At the DFT-PBEsol level, VO₂ (Pnma) shows a lattice constant a of 5.874 angstrom, a b-axis length of 3.796 angstrom, a c-axis length of 8.389 angstrom, a density of 2.945 g/cm^3, a mean nearest-neighbour distance of 1.790 angstrom and a shortest interatomic contact of 1.755 angstrom. In experiments on VO2 (P21/c), the density is 4.65 g/cm³.
According to MS2, substitutional S on the N site (SN) (site 1 of 8) in ordered W₀.₅Mo₀.₅N (P3m1) (with 12.5% sulfur) has a D(E) averaged from about 0.4 eV below to about 0.4 eV above EF of 0.459 states/eV per atom.
At the rVV10 level, a two-dimensional structure of α-MoTe₂ (2 layers thick) shows a cleavage energy of 0.47 J/m².
According to PBE+D3(BJ), substitutional As on the Se site (AsSe) in 1T-TiSe₂ (with 12.5% arsenic) has a D(E) averaged from about 0.4 eV below to about 0.4 eV above EF of 0.353 states/eV per atom.
At the DFT-PBEsol level, Sn4SSe2Te (Pmmm) shows a density of 6.153 g/cm^3, a mean nearest-neighbour distance of 2.936 angstrom, a lattice constant a of 4.217 angstrom, a b-axis length of 6.023 angstrom, a c-axis length of 8.420 angstrom and a mean bond length at the Sn site for 6-fold coordination of 2.992 angstrom.
At the PBE+D3(BJ) level, cubic CsPbCl₃ shows an average volume per atom of 36.2 Å³ per atom. As measured, it has a volume of 35.22 Å³/atom (diffraction).
According to PET-OMat-S (machine-learned potential), substitutional Se on the P site (SeP) (site 2 of 2) in TiP-type HfP (1 in every 16 substituted) has an energy of substitution of 0.96 eV.
According to PET-OMat-S (machine-learned potential), the (11-20) face of ordered Si₀.₅Ge₀.₅ (R-3m) (5.9-Å-thick slab passivated with hydrogen) has a surface energy referenced to the bulk and molecular H₂ of 0.135 J/m².
At the DFT-r2SCAN level, the (010) face of ordered Sc₀.₂₅In₀.₅Al₀.₂₅N (Cm) (8.5 Å thick film) shows an E_vac − E_CBM of 3.48 eV.
At the RPBE level, tiemannite (HgSe) shows an average volume per atom of 32.1 Å³ per atom. Measurements on HgSe (F-43m) find a volume of 28.15 Å³/atom (diffraction).
At the RPBE level, the (110) surface of CoNiAl2 (P4/mmm) (4.0 Å film) shows a D(E) averaged from about 0.2 eV below to about 0.2 eV above EF of 0.816 states/eV per atom.
At the DFT-PBEsol level, Ga₅Al₂PAs₆ (Cm) shows a calculated largest energy gap near the Fermi level of 0.797 eV and a calculated HOMO-LUMO gap of 0.797 eV.
According to HSE06@PBE, Al₃P₂As (P3m1) has a calculated minimum direct band gap of 3.220 eV.
According to DFT-PBEsol, the (11-20) face of AuCuSn₂ (P-6m2) (6.3 Å thick film) (remark: doubtful) has a D(E) averaged from about 0.2 eV below to about 0.2 eV above EF of 0.432 states/eV per atom.
At the DFT-PBEsol level, beta-NiAs₂ shows a D(E) averaged from about 0.4 eV below to about 0.4 eV above EF of 0.364 states/eV per atom.
According to DFT-PBEsol, the (001) face of alpha-Cr (7.0 Å thick film) (remark: doubtful) has a D(E) averaged from about 0.2 eV below to about 0.2 eV above EF of 1.710 states/eV per atom.
At the DFT-PBEsol level, ordered Hg₀.₄Zn₀.₆S₀.₈Se₀.₂ (Imm2) shows an E_form of -0.53 eV/atom.
At the DFT-PBEsol level, the (001) surface of rock-salt ScBi (Fm-3m) (18.0 Å film) shows a D(E) averaged from about 0.2 eV below to about 0.2 eV above EF of 0.199 states/eV per atom.
At the DFT-PBE level, SrFe4Sb12 (Im-3) (remark: doubtful) shows a D(E) averaged from about 0.4 eV below to about 0.4 eV above EF of 0.523 states/eV per atom and a spin polarization near the Fermi level of -63.75 %.
At the SevenNet-0 (machine-learned potential) level, a neutral Se antisite on the Pb site (SePb) (site 2 of 6) in Pb₆SSe₃Te₂ (Pm) (24-atom supercell, referenced to the pure elements) shows an E_f of 1.43 eV.
At the DFT-PBEsol level, the (11-20) face of ordered In₀.₆Ga₀.₄P₀.₈As₀.₂ (R3m) (6.2 Å thick film) (remark: doubtful: it includes the strain energy of another functional's geometry) shows a surface energy of 0.71 J/m².
According to DFT-PBEsol, the (010) surface of ScInN2 (Pmmn) (4.6 Å film) has an E_vac − E_CBM of 2.87 eV.
According to DFT-r2SCAN, MoPI (P63mc) has a D(E) averaged from about 0.2 eV below to about 0.2 eV above EF of 0.247 states/eV per atom.
At the DFT-r2SCAN level, Zn substituting for In (site 2 of 3) in a sheet of In5GaS6 (1 in 15) shows an energy of substitution of 1.12 eV.